Simulation summary

formula & space group & theory & remark & net moment [μB per atom] & measured \\
\hline
Pt$_{2}$B & P6$_{3}$/mmc & r²SCAN & - & 0.0 & - \\
Sc$_{3}$SbTe$_{2}$ & R$\bar{3}$m & r2SCAN+rVV10 & - & 0.0 & - \\
Mg$_{2}$B & P$\bar{3}$m1 & r²SCAN & - & 0.0 & - \\
Mg3Sn2O7 & Cmc21 & r²SCAN & - & 0.0 & - \\
Cu5Au & Cmmm & r²SCAN & - & 0.0 & - \\
Y$_{2}$Hf$_{2}$N$_{3}$ & R$\bar{3}$m & r²SCAN & - & 0.0 & - \\
Fe7GaAl4 & P-3m1 & r²SCAN & - & 1.4 & - \\
chalcopyrite ZnGeAs2 & I-42d & r²SCAN & - & 0.0 & - \\
InP & - & r2SCAN+rVV10 & - & 0.0 & - \\
V$_{6}$Ga$_{2}$N & P$\bar{3}$m1 & r²SCAN & - & 0.0 & - \\
SrCd$_{2}$Ga$_{2}$ & I4/mmm & r²SCAN & - & 0.0 & - \\
Na$_{2}$Sr$_{6}$Ni & Fm$\bar{3}$m & r²SCAN & - & 0.0 & - \\
W$_{2}$N$_{3}$ & C2/m & r²SCAN & - & 0.0 & - \\
YNi$_{2}$Al$_{5}$ & Immm & r²SCAN & - & 0.0 & - \\
Y$_{5}$Pb$_{3}$ & P6$_{3}$/mcm & r²SCAN & the magnetic order is undecided & 0.1 & - \\
Ca$_{3}$AlAs$_{3}$ & Pnma & r2SCAN+rVV10 & - & 0.0 & - \\
cubic perovskite SrCoO$_{3}$ & - & r²SCAN & - & 0.6 & net moment 0.5 μB/atom (on a bulk sample) \\
Hg3SiS2F6 & P-3m1 & r2SCAN+rVV10 & - & 0.0 & - \\
MgCuGa & Amm2 & r²SCAN & - & 0.0 & - \\
alpha-Pt$_{2}$Si & - & r²SCAN & - & 0.0 & - \\
Ba2GeTe2Se2 & P21/m & r2SCAN+rVV10 & - & 0.0 & - \\
Be$_{2}$Sn$_{2}$SbP$_{3}$ & C2 & r²SCAN & - & 0.0 & - \\
Zr$_{2}$Nb$_{2}$C$_{3}$ & C2/m & r²SCAN & - & 0.0 & - \\
MnAl$_{3}$ & I4/mmm & r²SCAN & - & 0.0 & - \\
Ti$_{2}$Si & I4/mcm & r²SCAN & - & 0.0 & - \\
Zr$_{4}$MoZn$_{3}$ & P4/mmm & r²SCAN & - & 0.0 & - \\
MgTa2Ni9 & P4/mmm & r²SCAN & - & 0.0 & - \\
thortveitite (Sc$_{2}$Si$_{2}$O$_{7}$) & - & r²SCAN & - & 0.0 & - \\
ZrB & R$\bar{3}$m & r²SCAN & - & 0.0 & - \\
Gd3Os & Pnma & r²SCAN & the magnetic order is undecided & 0.0 & - \\
Cd$_{2}$GeSiAs$_{4}$ & I$\bar{4}$ & r2SCAN+rVV10 & - & 0.0 & - \\
CdBe$_{2}$Te$_{3}$ & Cmc2$_{1}$ & r²SCAN & - & 0.0 & - \\